First-principles data

HSE12 run on Fe5Pt2Pd2Ni in P4mm finished: theoretical energy gap = 0.00 eV
PBEsol run on tetragonal SrMg₂PtIn in I4mm, Ag dopant on an In site, 1 out of 5 finished: energy of substitution = 0.20 eV
HSEsol run on trigonal Ag₂Cr₂TiSe₆ in P-31m finished: theoretical energy gap = 0.76 eV
r2SCAN+D3(BJ) run on Ca3VN3 in Cmcm finished: average volume per atom = 15.6 Å3/atom; vs experimental value: volume 16.02 Å³/atom (diffraction)
r2SCAN run on hexagonal Cs₃PoSe in P-6, neutral Se on the Po site (site 2 of 2), 30-site supercell, all Δμ = 0 relative to the elemental phases finished: formation enthalpy = -0.29 eV
PBEsol run on trigonal In₄Ga₂AsSb₅ in P3m1, neutral vacant In site (site 3 of 4), 36-site supercell, all Δμ = 0 relative to the elemental phases (remark: doubtful) finished: formation enthalpy = 1.56 eV
PBEsol run on cubic ZrNiCuAl in F-43m finished: DOS within ~0.2 eV of E_F = 0.447 states/eV per atom, mean magnitude of the group velocity on the Fermi surface = 3.768 10⁵ m/s, Voigt–Reuss–Hill shear modulus = 51.73 GPa, aggregate Young's modulus Y (VRH) = 139.7 GPa, elastic stiffness coefficient c11 = 206.7 GPa, elastic stiffness coefficient c12 = 129.2 GPa
r2SCAN run on orthorhombic CaTi₂O₄ in Cmcm, Zr dopant on a Ti site, 1 out of 12 finished: unit-cell parameter a = 3.088 Å, cell length b = 9.763 Å, length of lattice vector c = 10.08 Å, average bond length at the dopant site (6 nearest neighbors) = 2.115 Å, ΔV/V (per-atom volumes) = 1.651 %
HSE06 run on monoclinic Cd₃Zn₃S₄Te₂ in Cm, neutral vacant Zn site (site 1 of 3), 36-site supercell, all Δμ = 0 relative to the elemental phases finished: formation enthalpy = 2.23 eV
PBEsol run on Au3Ag2In2 in C2/m, (001) surface, 12.9 Å film finished: mean nearest-neighbor separation = 2.804 Å, geometric slab thickness excluding atomic radii = 11.93 Å, minimum distance between any two atoms = 2.784 Å
r2SCAN+SOC run on monoclinic Ba₂ZnAsSb (1 0 0) in P2₁/m, d_slab = 14.9 Å (remark: doubtful: it includes the strain energy of another functional's geometry) finished: surface energy per unit area = 0.32 J m⁻²
HSEsol run on rhombohedral Ir₄Bi₃SbSe₄ in R3 finished: optical transition energy (median) = 3.493 eV
r2SCAN run on rhombohedral Ca₄N₂BrI (11-20) in R-3m, d_slab = 5.6 Å finished: IP = 3.08 eV
PBEsol run on monoclinic La₈PtAu₂ in C2/m finished: DOS within ~0.4 eV of E_F = 1.050 states/eV per atom, Voigt–Reuss–Hill shear modulus = 16.16 GPa, aggregate Young's modulus Y (VRH) = 43.44 GPa, polycrystalline Poisson's ratio ν (Hill average) = 0.344, v_L (polycrystal) = 2.769 km s⁻¹, S-wave velocity of the polycrystalline material = 1.350 km s⁻¹
HSE12s run on rhombohedral Ca₂MgZn₃ in R-3m finished: DOS within ~0.4 eV of E_F = 0.506 states/eV per atom
SevenNet-l3i5 (machine-learned potential) run on tetragonal Hf₃Mn₂Pd in P4/mmm finished: elastic stiffness coefficient c11 = 229.2 GPa, elastic stiffness coefficient c12 = 130.7 GPa, elastic stiffness coefficient c13 = 148.8 GPa, elastic stiffness coefficient c33 = 238.4 GPa, elastic stiffness coefficient c44 = -6.41 GPa
SCAN+rVV10 run on NiAs-type IrSn finished: DOS within ~0.4 eV of E_F = 0.468 states/eV per atom
PBEsol run on trigonal La₃Sb₂S (10-10) in P-3m1, d_slab = 15.3 Å finished: WF = 3.10 eV
HSE06 run on tetragonal PdNi₂Al₃ (1 0 1) in P4/mmm, d_slab = 11.1 Å finished: WF = 4.42 eV
PET-MAD-S 1.6 (machine-learned potential) run on orthorhombic WAlO₄ in Cmmm, Sc dopant on a W site, 1 out of 4 finished: energy of substitution = -3.62 eV
r2SCAN+rVV10 run on MgCu4Sn-type MgYNi₄, neutral Ni on the Y site, 24-site supercell, all Δμ = 0 relative to the elemental phases finished: formation enthalpy = 2.75 eV
TM run on tetragonal SrMg₂AuGa (1 0 0) in I4mm, d_slab = 4.4 Å (remark: doubtful: it includes the strain energy of another functional's geometry) finished: surface energy per unit area = 0.96 J m⁻²
mBEEF run on tetragonal V₇Ir in I4/mmm, Mo dopant on a vanadium site (site 2 of 3), 1 out of 28 finished: DOS within ~0.4 eV of E_F = 0.936 states/eV per atom
r2SCAN run on monoclinic K₂SnHfSe₄ in P2/m finished: unit-cell parameter a = 7.374 Å, cell length b = 4.079 Å, length of lattice vector c = 7.822 Å
PET-OMAD-S (machine-learned potential) run on rhombohedral Ba₄N₂HBr in R-3m finished: compression modulus = 34 GPa
r2SCAN+rVV10 run on MnPt3O6 in Cmmm, neutral Pt vacancy (6-fold site), 30-atom cell (remark: not the ground state; doubtful: the result may have an error that comes from the set-up or the analysis) finished: maximum spin magnetic moment on a single atom = 3.784 μB
r2SCAN run on monoclinic TiBi₄ in C2/c, Zr dopant on a Ti site, 1 out of 6 finished: energy of substitution = -0.13 eV
MACE-MPA-0 (machine-learned potential) run on orthorhombic Cu₂InSn in Pmc2₁ finished: compression modulus = 70 GPa
rev-vdW-DF2 run on hexagonal ScHfPd₄Ga₂ in P-6m2 finished: DOS within ~0.4 eV of E_F = 0.544 states/eV per atom
HSEsol run on monoclinic Ag₅CuAl₄ in Pm finished: DOS within ~0.4 eV of E_F = 0.226 states/eV per atom
r2SCAN run on tetragonal Ba₅Sr₄ in I4/mmm finished: unit-cell parameter a = 14.77 Å, length of lattice vector c = 5.016 Å, D_calc = 3.148 g/cm³, mean nearest-neighbor separation = 4.261 Å, minimum distance between any two atoms = 4.232 Å
HSEsol run on hcp Al (10-11) in P6₃/mmc, d_slab = 19.6 Å finished: DOS within ~0.2 eV of E_F = 0.367 states/eV per atom